Simulation summary

GFN1-xTB (tight binding) run on CuAu-ordered InGaP2 [P-4m2] finished: cell volume per atom = 24.1 Å³/atom
DFT-LDA run on cubic K₅Na₃S₄ [P4̄3m, cubic] finished: cell volume per atom = 27.6 Å³/atom
PET-OMAD-S (machine-learned potential) run on bct In, +0.5% biaxial strain in the (110) plane finished: cell volume per atom = 25.6 Å³/atom; vs experiment: unstrained In (I4/mmm): volume 26.02 Å³/atom (diffraction)
DFT (PBEsol) run on B2 TiRu [Pm3̄m, cubic] finished: cell volume per atom = 14.1 Å³/atom; vs experiment: volume 14.42 Å³/atom (diffraction)
GFN1-xTB (tight binding) run on InP, at 2 GPa finished: cell volume per atom = 25.9 Å³/atom; vs experiment: InP (F-43m) at ambient pressure: volume 25.41 Å³/atom (diffraction)
MACE-MPA-0 (machine-learned potential) run on trigonal W₂Nb [P3̄m1, trigonal] finished: cell volume per atom = 16.7 Å³/atom
MACE-MPA-0 (machine-learned potential) run on TiP-type ZrAs [P6₃/mmc, hexagonal], +2.4% biaxial strain in the (0001) plane finished: cell volume per atom = 21.1 Å³/atom; vs experiment: unstrained ZrAs (P63/mmc): volume 20.16 Å³/atom (diffraction)
DFT (PBEsol) run on cubic NaZnF₃ [Pm3̄m, cubic] finished: cell volume per atom = 12.7 Å³/atom; vs experiment: NaZnF3 (Pnma): volume 11.72 Å³/atom (293 K, diffraction)
BLYP run on hexagonal CuPt [P6̄m2, hexagonal] finished: cell volume per atom = 15.0 Å³/atom
DFT (PBEsol) run on NaCl, at 4 GPa finished: cell volume per atom = 19.5 Å³/atom; vs experiment: NaCl (Fm-3m) at ambient pressure: volume 22.43 Å³/atom (298 K, diffraction)
AM05 run on tetragonal TiSnS₄ [I4̄, tetragonal] finished: cell volume per atom = 27.0 Å³/atom
PET-OMAD-S (machine-learned potential) run on rhombohedral NiAl [R3̄m, rhombohedral] finished: cell volume per atom = 11.7 Å³/atom; vs experiment: NiAl (Pm-3m): volume 11.96 Å³/atom (diffraction)
EAM (force field) run on Pt, +2.4% biaxial strain in the (001) plane finished: cell volume per atom = 15.3 Å³/atom; vs experiment: unstrained Pt (Fm-3m): volume 15.09 Å³/atom (diffraction)
GFN1-xTB (tight binding) run on orthorhombic BN [Fmm2, orthorhombic], at 2 GPa finished: cell volume per atom = 8.4 Å³/atom; vs experiment: BN (F-43m) at ambient pressure: volume 5.91 Å³/atom (diffraction)
RPBE run on rhombohedral Ba₂NH [R3̄m, rhombohedral] finished: cell volume per atom = 25.6 Å³/atom; vs experiment: volume 23.97 Å³/atom (293 K, diffraction)
DFT (PBE) run on NaCl-type CaTe finished: cell volume per atom = 32.6 Å³/atom; vs experiment: volume 31.93 Å³/atom (diffraction)